First-principles data

SnSe2, sheet, two layers, turned 180°, Se over Se
functional: r2SCAN meta-GGA
electron affinity: 5.32 eV

TaSF2 (P4/mmm)
functional: r2SCAN+rVV10
computed band gap: 0.00 eV

InTe (indium monotelluride), atomically thin sheet, parallel bilayer, Te-on-Te stacking
functional: HSE06 hybrid DFT
computed smallest direct gap: 1.886 eV

ZrTiWN3 (P3m1, No. 156)
functional: DFT (PBEsol)
density of states within about 0.4 eV of the Fermi level: 0.449 states/eV per atom

Ta2Mo2CN (P2/m, No. 10)
functional: PET-MAD-S 1.6 (machine-learned potential)
shear modulus (Hill average): 82.65 GPa
Young's modulus (Hill average): 224.3 GPa
highest zone-centre vibration of the computed cell: 668.0 cm⁻¹
Poisson's ratio (Hill average): 0.357
longitudinal speed of sound in a polycrystal: 5.469 km/s
transverse speed of sound in a polycrystal: 2.577 km/s

MgZnPI (Pm, No. 6), (1,1) superlattice
functional: DFT (PBEsol)
remark: doubtful
hole mass (harmonic mean over directions): 0.346 m_e

Co2Cu2AlIn (P3m1, No. 156), (1,1) superlattice
functional: DFT (PBE)
density of states within about 0.4 eV of the Fermi level: 0.900 states/eV per atom
spin polarisation near the Fermi level: -54.36 %
largest spin moment on one atom: 1.491 μB

Pb2MnSe2Te (P3m1)
functional: HSE06 hybrid DFT
computed band gap: 0.46 eV

BiSbTe3, atomically thin sheet, bilayer, 180° twist, Te above subsurface Te
functional: r2SCAN meta-GGA
remark: doubtful
electron affinity: 4.21 eV

alpha-zirconium
functional: r2SCAN meta-GGA
volume: 23.4 Å³ per atom
experimental value: volume 23.28 Å³/atom (diffraction)

SnSiCS, atomically thin sheet, 180°-twisted bilayer, Sn-on-S stacking
functional: DFT (PBEsol)
remark: doubtful
electron affinity: 3.63 eV

LaLu2AlO6 (R3, No. 146)
functional: r2SCAN meta-GGA
density: 7.731 g/cm³
mean distance to the nearest neighbour: 2.049 Å
lattice constant a: 5.560 Å
lattice constant c: 14.73 Å
mean distance from Lu to its 6 nearest neighbours: 2.230 Å

Co3Ni3N2 (P312), 2 + 2 superlattice
functional: DFT (PBEsol)
computed band gap: 0.00 eV

ZrNbCN (R3m, No. 160)
functional: PET-OMat-S (machine-learned potential)
volume: 11.9 Å³ per atom

TiNbRe2 (C2/m, No. 12)
functional: MACE-MPA-0 (machine-learned potential)
volume: 15.7 Å³ per atom

ordered Sn0.5Si0.5O2 (P-421m, No. 113)
functional: r2SCAN meta-GGA
formation energy: -2.29 eV per atom